Benchmark for D019 CeAl3

Band gap. Calculations give 0.00 eV with GGA-PBE and 0.00 eV with r²SCAN. Experiment gives 0 eV (a metal, no gap).

Density. Calculations give 4.44 g/cm³ with GGA-PBE and 4.33 g/cm³ with r²SCAN. Experiment gives 4.297 g/cm³ (X-ray density).

Bulk modulus. Calculations give 68 GPa with GGA-PBE. Experiment gives 41 GPa (high-pressure equation of state) and 53.6 GPa (295 K, powder X-ray diffraction under pressure).